Within r2SCAN+rVV10, Al3 Ga1 Te4 [#156] is found to have a volume per atom of 31 A^3/atom.
K2Sc3Zr6O4N8 [Cm] was studied in r2SCAN, where its E_form equals -2.3 eV/atom.
La1 P1 Pd1 Rh1 [#63] was studied in PBEsol, where its magnetic moment per atom equals 0.0 μB/atom.
A substitutional Be impurity at the Al site in Al1 N1 O1 Zn1 [#76] was studied in r2SCAN, against HSE06's band edges, where its acceptor level position above E_v equals 1.10 eV and its min(E_T − E_V, E_C − E_T) for the deepest defect level equals 1.10 eV.
Within r2SCAN+rVV10, Cd1 Sb2 Zn1 [#19] is found to have a G of 27 GPa and an elastic modulus of 68 GPa.
Within r2SCAN, hafnium titanate (HfTiO4) [#12] is found to have a K_0 of 179 GPa. Measurements on HfTiO4 (columbite-type (alpha-PbO2), disordered cations, Pbcn) find a bulk modulus of 147 GPa (ceramic, 300 K, high-pressure x-ray diffraction).
Ti5Pt2Cu3In3Sn2 [Cm] was studied in r2SCAN, where its G equals 59 GPa and its elastic modulus equals 153 GPa.
Ca1 Mg4 N4 Sr1 [#164] was studied in HSE06, where its volume per atom equals 14 A^3/atom.
Within r2SCAN, the (111) surface of Li3Ti3V5Co8Si8 [Pmm2] (no spin) (remark: may be polar) is found to have a specific surface energy of 2.5 J/m².
Within HSE06, BiAlTe3 [P21/m] is found to have a calculated E_gap of 0.9 eV.
Within r2SCAN+rVV10, In2 Lu1 Se6 Tl3 [#12] is found to have a G of 23 GPa and an elastic modulus of 59 GPa.
Ag3 Al5 S9 [#4] was studied in HSE06, where its calculated E_gap equals 3.0 eV.
Ca2Y2CuAu3Si4 [P-3m1] was studied in r2SCAN, where its magnetic moment per atom equals 0.0 μB/atom.
Within r2SCAN, ErPdSb [F-43m] is found to have a mass density of 9.48 g/cm³ and a decomposition energy (negative if stable) of -164 meV/atom.
Within the study of a defect in DD-RSH-CAM (with r2SCAN's lattice and size correction), a H interstitial in Cd1 Mg3 O4 [#65] is found to have a DD-RSH-CAM donor ionization energy of interstitial hydrogen (level below E_C) of 0.74 eV, a defect acceptor ionization energy E_A − E_V from DD-RSH-CAM of 4.81 eV, a depth of the deepest CTL from the closest band edge (DD-RSH-CAM functional) of 0.74 eV and a H⁺ interstitial formation energy for E_F at the top of the valence band (DD-RSH-CAM, chemical potential set by H2 gas) of -1.98 eV.
Hf on Al's site in Al2S3 [R3m] was studied in a hydrogen-like model (on r2SCAN+rVV10's band mass) (remark: a hydrogen-like estimate), where its Hf donor level below the conduction band minimum (HSE06) equals 0.08 eV and its ionisation energy of the defect's deepest level with respect to the nearer band edge (HSE06) equals 0.08 eV.
Fe1 Pt2 V3 [#123] was studied in r2SCAN, where its K_0 equals 194 GPa.
Ba6 Cu3 Ge4 Li7 Mg1 S24 Si2 [#1] was studied in r2SCAN, where its magnetic moment per atom equals 0.0 μB/atom.
Within r2SCANh, W24AsN47 [P1] is found to have a volume per atom of 20 A^3/atom.
Within r2SCAN+rVV10, F4 O4 Sn3 [#15] is found to have a magnetic moment per atom of 0.0 μB/atom.
Nb16Co15Ge16 [Pmm2] was studied in r2SCAN, where its magnetic moment per atom equals 0.0 μB/atom.
Within r2SCAN, molybdenum trioxide (MoO3) [#19] is found to have a volume per atom of 15 A^3/atom. In the lab, MoO3 (Pnma) shows a volume of 12.69 Å³/atom (diffraction).
Within r2SCAN+rVV10, S4 Te2 W3 [#15] is found to have a volume per atom of 21 A^3/atom.
Within r2SCAN, Cs1 Hf2 Lu1 N6 Sc2 [#164] is found to have a G of 101 GPa and an elastic modulus of 251 GPa.
The neutral Ni vacancy in nisbite (nickel diantimonide) (nickel chemical potential at its upper limit) was studied in r2SCAN, where its formation energy equals 1.8 eV.
Within the study of doping limits (r2SCAN, against HSE06's band edges), Li2Mg3Ge2Se8 [P21/m] is found to have an n-type doping limit below the CBM of 1.67 eV.
Within the study of doping limits (r2SCAN, against HSE06's band edges), InAl3N4 [Pmn21] is found to have a VBM-referenced Fermi energy at the hole-doping limit of 0.20 eV, an n-type doping limit below the CBM of -0.51 eV and a larger of the doping-limit offsets E_C − E_lim(n) and E_lim(p) − E_V of 0.20 eV.
Hf2 Te2 Ti1 V1 [#99] was studied in r2SCAN+D4, where its E_form equals -0.5 eV/atom.
Cl32 Ir1 Re7 Se8 Te8 [#1] was studied in HSE06+D3, where its E_form equals -0.6 eV/atom.
Within r2SCAN+rVV10, Na3BiO4 [P2/c] is found to have a volume per atom of 13 A^3/atom. In experiments on Na3BiO4 (P2/c), the volume is 13.08 Å³/atom (diffraction).
Within r2SCAN+rVV10, I6 Pd1 Rb8 [#221] is found to have a K_0 of 12 GPa.
S1 Se1 Ta4 [#129] was studied in LDA, where its K_0 equals 105 GPa.